Computed values

compound & symmetry & case & functional & atomic volume [Å³ per atom] & observed \\
\hline
B2 MnNi & - & +0.5% biaxial strain in the (001) plane & OFR2 & 11.9 & unstrained MnNi (Pm-3m): volume 13.23 Å³/atom (diffraction) \\
Al$_3$GaP$_2$Sb$_2$ & Amm2, #38 & -2% uniaxial strain along [001] & HSE06 & 24.4 & - \\